Computed values

According to PBE+D3(BJ), S2 Se2 Ta1 W1 [P3m1, no. 156] (under biaxial strain of -1.5% in the (0001) plane) has a cell volume per atom of 18.8 Å^3/atom. According to PBEsol, FeNiF4 [Cmmm] has a cell volume per atom of 11.2 Å^3/atom. According to GFN1-xTB (tight binding), Ga2InBAs4 [Pm] has a cell volume per atom of 21.2 Å^3/atom. At the PBE+D3(BJ) level, Cd1 H2 O2 [P3̄m1, no. 164] (uniaxial [0001] strain of -1%) shows a cell volume per atom of 10.0 Å^3/atom. In the lab, unstrained Cd1 H2 O2 (Cm) shows a volume of 9.85 Å³/atom (diffraction). At the PBEsol level, Mo2 W1 [P3̄m1, no. 164] shows a cell volume per atom of 15.5 Å^3/atom. At the PBE+U level, Cr2 O6 S1 [P4₂/mnm, no. 136] shows a cell volume per atom of 9.3 Å^3/atom. At the PET-MAD-S 1.6 (machine-learned potential) level, Mg1 S3 Se1 Zn3 [Pm, no. 6] shows a cell volume per atom of 21.1 Å^3/atom. According to r2SCAN, Hf1 O6 Pb2 Ti1 [P4/mmm, no. 123] (at p = 8 GPa) has a cell volume per atom of 12.6 Å^3/atom. According to PBEsol, shandite Ni₃Sn₂S₂ has a cell volume per atom of 15.8 Å^3/atom. In experiments on Ni3Sn2S2 (R-3m), the volume is 16.19 Å³/atom (diffraction). According to r2SCAN, Al2 As3 Ga2 P1 [P4̄m2, no. 115] (under biaxial strain of -1% in the (001) plane) has a cell volume per atom of 22.0 Å^3/atom. According to PBEsol, monoclinic InGaO₃ [C2/m, no. 12] has a cell volume per atom of 12.4 Å^3/atom. When InGaO3 (P63/mmc) is measured, the volume is 11.42 Å³/atom (diffraction). According to PET-OMat-S+D3(BJ) (machine-learned potential), Cd1 Nb2 S7 Zn1 [C2, no. 5] (under biaxial strain of +1.5% in the (001) plane) has a cell volume per atom of 23.8 Å^3/atom. At the r2SCAN level, Ca1 In1 [Pm3̄m, no. 221] shows a cell volume per atom of 28.5 Å^3/atom. At the PBEsol level, O2 Si1 [Fddd, no. 70] (uniaxial [001] strain of +3.6%) shows a cell volume per atom of 13.9 Å^3/atom. Experiment gives unstrained O2 Si1 (P3121) a volume of 12.56 Å³/atom (diffraction). According to AM05, ZrIr4Ag [F-43m] has a cell volume per atom of 16.1 Å^3/atom. According to PBEsol, EuLi2Ag3 [Cmmm] has a cell volume per atom of 19.5 Å^3/atom. According to PET-OMat-S (machine-learned potential), Ag5Pb2O6 [P-31m] (-3.6% uniaxial strain along [0001]) has a cell volume per atom of 15.7 Å^3/atom. When unstrained Ag5Pb2O6 (P-31m) is measured, the volume is 15.03 Å³/atom (diffraction). According to PBE, C1 Ge2 Si1 [R3m, no. 160] has a cell volume per atom of 17.0 Å^3/atom. According to TPSS, cubic ScN has a cell volume per atom of 11.5 Å^3/atom. Experiment gives it a volume of 11.39 Å³/atom (diffraction). At the PBEsol level, Hf1 Si8 Ti1 V2 [Cm, no. 8] (under biaxial strain of +1% in the (001) plane) shows a cell volume per atom of 14.0 Å^3/atom. According to PBE+U, Mn6 O16 Sr4 W1 [I4̄m2, no. 119] has a cell volume per atom of 17.1 Å^3/atom. According to SevenNet-l3i5+D3(BJ) (machine-learned potential), Al1 Cu2 Ga1 O4 [P3̄m1, no. 164] has a cell volume per atom of 10.5 Å^3/atom. According to PBEsol, Mg1 O3 V1 [Cmcm, no. 63] has a cell volume per atom of 13.9 Å^3/atom. When Mg1 O3 V1 (Cmmm) is measured, the volume is 13.88 Å³/atom (diffraction). According to LDA, Mn2 O6 Ti1 Zr1 [R3, no. 146] (under biaxial strain of -1.5% in the (0001) plane) has a cell volume per atom of 10.6 Å^3/atom.